Calculated properties

Compound & Symmetry & Case & Functional & Remark & Result & measured \\
\hline
tetragonal titanium zinc antimonide (Ti$_{2}$ZnSb$_{3}$) & P$\bar{4}$m2 & - & LDA & - & DOS within ~0.4 eV of E$_{F}$ 0.664 states/eV per atom & - \\
tetragonal Zr$_{5}$NbPt$_{2}$ intermetallic & P$\bar{4}$m2 & - & PBEsol+DMFT & - & theoretical electronic band gap 0.0 eV & - \\
tetragonal yttrium manganese vanadium silicide (YMnVSi$_{2}$) & I$\bar{4}$m2 & (100)-oriented surface, 3.8 Å film & GGA-PBEsol & doubtful & magnetic moment per atom 0.0 μ_B/atom & - \\
CdHg2Te3 & F222 & (110) surface, 4.5 Å film & r²SCAN & - & surface formation energy 0.2 J/m2 & - \\
monoclinic TiMo$_{6}$Al intermetallic & C2/m & neutral molybdenum vacancy defect (VMo) (next to 2 Al, 4 Mo and 2 Ti), 24-atom cell, from the pure elements & MACE-MPA-0 (machine-learned potential) & - & defect formation energy 2.7 eV & - \\
HfRuPtSi2 & I-4m2 & (100) surface, 5.9 Å film & PET-OMat-S (machine-learned potential) & - & surface formation energy 2.0 J/m2 & - \\
WRu5Si4 & P4/mmm & Pd substituting for Ru (8-fold site), 10% Pd & r²SCAN & - & DOS within ~0.4 eV of E$_{F}$ 0.328 states/eV per atom & - \\
Ta3W2Fe & P4/mmm & Os substituting for Fe, 1 in 4 & r²SCAN & - & unit-cell parameter a 3.196 Å; c 9.527 Å; average distance from the dopant site to its 8 nearest neighbors 2.738 Å; relative change in volume per atom 0.851 % & - \\
tetragonal Hf$_{2}$TaAu intermetallic & P4/mmm & (110)-oriented surface, 4.7 Å film & r²SCAN & - & DOS within ~0.2 eV of E$_{F}$ 1.193 states/eV per atom & - \\
orthorhombic PtNi$_{2}$Cu$_{3}$Al$_{6}$ intermetallic & Fmm2 & iron substituting for aluminum (FeAl) (next to 6 Al, 2 Cu, 4 Ni and 2 Pt), 1 in 12 & HSE & - & DOS within ~0.4 eV of E$_{F}$ 0.212 states/eV per atom; spin polarization near the Fermi level -7.69 %; net spin magnetization integrated over the cell 3.782 μ_B; largest atomic spin magnetic moment 3.408 μ_B & - \\
SnSi5 & Cmc21 & neutral Si vacancy (site 3 of 5), 36-atom cell & HSE & doubtful: a label or description may not fit the structure that was computed & DOS within ~0.4 eV of E$_{F}$ 0.161 states/eV per atom & - \\
ε-tricobalt nitride & - & arsenic substituting for nitrogen (AsN), 16.7% As & GGA-PBEsol & - & DOS within ~0.4 eV of E$_{F}$ 1.261 states/eV per atom; spin polarization near the Fermi level -48.36 %; net spin magnetization integrated over the cell 15.63 μ_B; largest atomic spin magnetic moment 0.978 μ_B & - \\
rhombohedral hafnium(IV) nitride (Hf$_{3}$N$_{4}$) & R$\bar{3}$m & (11$\bar{2}$0)-oriented surface, 8.5 Å film & r²SCAN & - & theoretical electronic band gap 1.1 eV & bulk Hf3N4 (I-43d): band gap = 1.8 eV (at an unstated temperature, by x-ray absorption and emission) \\
cubic calcium tin oxide (Ca$_{6}$Sn$_{2}$O) & Fm$\bar{3}$m & - & GGA-PBEsol & without LO-TO splitting & highest-frequency Γ mode without LO–TO splitting 314 cm^-1 & - \\
Ca2HfO4 & Pbam & (100) surface, 8.5 Å film & LDA & doubtful: it includes the strain energy of another functional's geometry & surface formation energy 1.6 J/m2 & - \\
orthorhombic Cu$_{2}$Al intermetallic & Cmcm & (001)-oriented surface, 8.5 Å film & WC & doubtful: it includes the strain energy of another functional's geometry & surface formation energy 1.6 J/m2 & - \\
tetragonal ordered CaSe$_{0.8}$Te$_{0.2}$ & I4/m & neutral calcium vacancy defect (VCa) (next to 4 Se and 2 Te), 30-atom cell & r²SCAN & - & mean radial displacement of the defect's first coordination shell (positive outward) 0.034 Å; greatest distance moved by any host atom 0.210 Å & - \\
orthorhombic Fe$_{3}$Co$_{3}$Ga$_{2}$ intermetallic & Pmmm & - & r²SCAN & - & unit-cell parameter a 3.954 Å; cell parameter along the b axis 3.998 Å; c 5.945 Å & - \\
rhombohedral ordered MgIn$_{1.5}$Ga$_{0.5}$O$_{4}$ & R$\bar{3}$m & neutral magnesium on the indium site (MgIn), 56-atom cell & GGA-PBEsol & doubtful: the moment doesn't fit the electron count, so bands are partly filled on this k-mesh & net spin magnetization integrated over the cell 0.777 μ_B; largest atomic spin magnetic moment 0.049 μ_B & - \\
trigonal Ge2 P1 V6 & P31m & neutral vanadium on the germanium site, 27-atom cell, from the pure elements & r2SCAN+D3(BJ) & - & defect formation energy 1.2 eV & - \\
SrMnCr2O8 & P-3 & W substituting for Cr, 1 in 6 & GGA-PBEsol & not the ground state & ΔE$_{sub}$ -1.1 eV & - \\
TaIr2RuSi2 & I4mm & - & rev-vdW-DF2 & doubtful: the average over energy may be far from the value at the Fermi level itself, and can even change the other way & DOS within ~0.4 eV of E$_{F}$ 0.313 states/eV per atom & - \\
hexagonal palladium copper germanide (Pd$_{6}$Cu$_{2}$Ge) & P$\bar{6}$2m & (10$\bar{1}$0)-oriented surface, 18.8 Å film & GGA-PBEsol & - & DOS within ~0.2 eV of E$_{F}$ 0.513 states/eV per atom & - \\
HfZrAu2Ge4 & P4mm & neutral Hf vacancy, 32-atom cell & GGA-PBEsol & - & DOS within ~0.4 eV of E$_{F}$ 0.446 states/eV per atom & - \\